Computed values

We ran r2SCAN+rVV10 on SrMg(BF4)F3 (P21/m, No. 11) and found that its enthalpy of formation is -3.69 eV atom⁻¹.

We ran PBE on Cs2MgSiS4 (C2) and found that its net spin moment is 0.00 μB/atom.

We ran constrained RPA (on PBEsol's bands without spin) on VP2O7 (C2/c) and found that its ion-to-ion electron-transfer cost over the orbitals' spread due to hopping is 18.50, its correlation strength U/W of the frontier d bands from constrained RPA is 20.94 and its on-site Coulomb repulsion U in the frontier d bands from constrained RPA is 4.9 eV.

When LiMnVS3 (R3c, No. 161) is calculated with r2SCAN, the enthalpy of formation is -1.23 eV atom⁻¹.

When Li2CuO2 (C2/c) is calculated with a study of an altermagnet's splitting in HSE06 (with r2SCAN's k-mesh correction) (remark: from a coarse k-mesh), the average altermagnetic spin splitting (HSE06) is 0.109 eV.

We ran r2SCAN+rVV10 on TlAuS2 (P21/c, No. 14) and found that its compression modulus is 30 GPa.

We ran r2SCAN+rVV10 on KNaP3 (Fmmm) and found that its compression modulus is 25 GPa.

We ran r2SCAN on PdCrO2 delafossite and found that its maximum local magnetic moment is 2.34 μ_B, its magnetic polarization J is 0.00 T, its abs(P(E_F)) is 0.0 % and its energy of the lowest non-ferromagnetic order relative to the ferromagnetic state is -38 meV per magnetic atom. As measured, it has an ordered moment of 2.2 μB (for Cr, at 2 K, by neutron diffraction, on a single crystal).

We ran r2SCAN on Hf2Zr2Al2Si (Cmmm) and found that its enthalpy of formation is -0.52 eV atom⁻¹.

When LiSbS2 (Pnma) is calculated with r2SCAN, the atomic volume is 22.4 Å³ per atom.

We ran HSE06 on NaZn2(BO3)Cl2 (R32) and found that its calculated VBM–CBM gap is 5.31 eV.

We ran r2SCAN on AgCuFe2Te4 (I-42m, No. 121) and found that its theoretical density is 6.06 g cm⁻³, its ΔE vs. competing phases is 16 meV per atom and its cohesive energy per atom is 3.26 eV atom⁻¹.